TiMoAl2 (space group I4/mmm) | DFT-PBE | electronic DOS in a window of about ±0.2 eV centered on the Fermi energy: 0.609 states/eV per atom | ⟨vF⟩: 4.468 10⁵ m/s
rocksalt sodium bromide (space group Fm-3m), biaxial ε∥ = +2%, (111) plane | GW (G₀W₀@LDA) | calculated band gap Eg: 6.4 eV [expt.: unstrained NaBr (Fm-3m): band gap = 7.1 eV]